Simulation summary

[DFT (r2SCAN)] TiTaO₄ in I4̄m2: net magnetization = 0.1 μB per atom
[DFT (PBE)] RuV₂WO₁₀ in Pmn2₁, (001) plane strained biaxially by +3%, remaining dimensions unchanged (remark: doubtful: the average over energy may be far from the value at the Fermi level itself, and can even change the other way): density of electronic states g(E) within roughly 0.4 eV on either side of the Fermi level = 0.276 states/eV per atom
[rSCAN] GaInBN₃ in Cmcm (remark: doubtful: it includes the strain energy of another functional's geometry): formation energy per atom = -0.1 eV atom⁻¹
[MACE-MPA-0 (machine-learned potential)] PbGe₅ in P3m1: GH = 25.06 GPa, VRH-averaged elastic modulus E = 65.44 GPa, elastic constant C11 = 93.51 GPa, elastic constant C12 = 38.30 GPa, elastic constant C13 = 35.13 GPa, elastic constant C33 = 101.8 GPa
[hybrid DFT (HSE06)] tetragonal Ruddlesden-Popper Sr₃Hf₂O₇ in I4/mmm, under 1.5 GPa: theoretical band gap = 5.2 eV
[PET-OMat-S (machine-learned potential)] InScN₂ in C2/m: bulk elastic modulus = 178 GPa
[PBE+D3(BJ)] sinoite (Si₂N₂O), (001)-plane biaxial strain: +0.5%: CBM effective mass = 0.45 mₑ
[DFT (PBE)] ZrRuSi in P6̄2m, (112̄0)-plane biaxial strain: +3%: mean atomic volume = 17 Å³ per atom [experiment: unstrained ZrRuSi (P-62m): volume 15.78 Å³/atom (diffraction)]